First-principles data

Task: estimate the rVV10 result for monoclinic ZrSn₂S₄Se₂ [Cm] (+1.5% equibiaxial strain in (010)).
Answer: mean atomic volume 25.5 Å3/atom

Q: What does PBEsol give for triclinic CsGaGeSeS₃ [P1] (remark: without LO-TO splitting)?
A: The top zone-centre optical mode is 373 1/cm.

Task: estimate the PET-OMat-S (machine-learned potential) result for orthorhombic NbSi₂ [Cmcm] (remark: without LO-TO splitting).
Answer: top zone-centre optical mode 422 1/cm

Task: estimate the r2SCAN result for monoclinic ScInGa₂N₄ [C2/m].
Answer: average nearest-neighbor distance at the 6-coordinate Ga site 2.151 Å

Task: estimate the HSE06 result for orthorhombic Ga₃AlAs₂N₂ [Cmm2].
Answer: calculated VBM–CBM gap 0.00 eV

Q: What does PBEsol give for cubic MnIrPtAl [F4̄3m]?
A: The mean atomic volume is 13.9 Å3/atom.

Q: What does RS-DDH give for tetragonal AgAlSe₂ [P4̄m2] (+0.75% equibiaxial strain in (001))?
A: The calculated VBM–CBM gap is 1.74 eV.
When unstrained AgAlSe2 (I-42d) is measured, the band gap is 2.5 eV.

Task: estimate the PET-MAD-S 1.6+D3(BJ) (machine-learned potential) result for Sr4Au2AsP [P2/m].
Answer: softest optical mode frequency at q = 0 (negative if unstable) 23.04 1/cm

Task: estimate the PET-OMat-S (machine-learned potential) result for tetragonal Sc₅Co₄Fe [P4/mmm].
Answer: ΔEf -0.29 eV per atom

Task: estimate the optPBE-vdW result for rhombohedral Li₂NbSbO₆ [R3̄] (lattice parameters set to Li₂NbBiO₆ values).
Answer: calculated VBM–CBM gap 2.14 eV

Task: estimate the PBEsol result for trigonal RbCdYF₆ [P312].
Answer: G_VRH 10.06 GPa, Young's modulus E in the Hill approximation 26.58 GPa, elastic stiffness coefficient c11 56.14 GPa, elastic stiffness coefficient c12 34.29 GPa and elastic stiffness coefficient c13 16.29 GPa

Task: estimate the r2SCAN+D4 result for Cd3Hg2Zn3S8 [P3m1] (-2% biaxial strain in the (0001) plane).
Answer: calculated minimum direct band gap 0.942 eV

Q: What does PBEsol give for EuOH [R-3m] (-1.5% biaxial strain in the (0001) plane)?
A: The unit-cell edge length a is 3.760 Å, the unit cell dimension c is 19.00 Å, the density ρ is 7.239 g/cm3, the average nearest-neighbor distance is 2.282 Å, the shortest O nearest-neighbour distance is 2.243 Å and the longest O–neighbour distance in the first coordination sphere is 2.366 Å.

Q: What does LDA give for tetragonal CdGa₂GeAs₄ [I4̄2m]?
A: The mean atomic volume is 23.3 Å3/atom.

Task: estimate the LDA result for monoclinic Cd₂Hg₄SOTe₄ [C2] (remark: doubtful: it includes the strain energy of another functional's geometry).
Answer: ΔEf -0.26 eV per atom

Q: What does SCAN give for hexagonal VSe [P6₃/mmc] (-2% axial strain in the [0001] direction) (remark: not the ground state)?
A: The density of states within about 0.2 eV of the Fermi energy is 0.082 states/eV per atom, the electron spin polarization in an energy window around EF is 15.60 % and the largest local magnetic moment (spin contribution) is 2.639 μB.

Task: estimate the SG4 result for tetragonal Pd₅Sn₇ [I4mm].
Answer: calculated VBM–CBM gap 0.00 eV

Q: What does r2SCAN+D4 give for monoclinic BiSbTe₃ [P2/m]?
A: The calculated VBM–CBM gap is 0.51 eV.

Q: What does PBEsol give for tetragonal TaAu₂Cu [P4/mmm]?
A: The elastic stiffness coefficient c13 is 179.7 GPa, the elastic stiffness coefficient c33 is 209.0 GPa, the elastic stiffness coefficient c44 is 111.2 GPa, the Poisson's ratio from the Hill-averaged bulk and shear moduli is 0.368, the longitudinal sound speed in the polycrystalline material is 3.946 km s⁻¹ and the S-wave velocity of the polycrystalline material is 1.804 km s⁻¹.

Task: estimate the r2SCAN result for Ga3AlP2As2 [P3m1] (+2.4% uniaxial strain along [1-100]).
Answer: mean strain normal to the load axis -0.496 %

Q: What does r2SCAN give for TaZr2MoP4 [Pmm2] (on the lattice of TaNb2MoP4)?
A: The average nearest-neighbor distance is 2.498 Å and the average nearest-neighbor distance at the 6-coordinate Zr site is 2.564 Å.

Task: estimate the PBEsol result for tetragonal GaAl₄As₂P₃ [I4̄m2] (remark: without LO-TO splitting).
Answer: top zone-centre optical mode 450 1/cm

Task: estimate the r2SCAN result for orthorhombic NbAuLi [Cmme].
Answer: ΔEf -0.24 eV per atom

Task: estimate the WC result for orthorhombic Mo₃AlGa₂Sb₃ [Fmm2].
Answer: calculated VBM–CBM gap 0.00 eV